Simulation summary

At the TPSS level, BaNi2V2O8 (space group R-3) shows a total magnetic moment per atom of 0.00 μB/atom.
According to DFT-PBEsol, LaCo2As2 (space group I4/mmm) has a total magnetic moment per atom of 0.33 μB/atom. In the lab, LaCo2As2 (I4/mmm) shows a net moment of 0.176 μB/atom (with 1.98 Co atoms per formula unit, at 10 K, from the magnetisation in a field, on a polycrystal).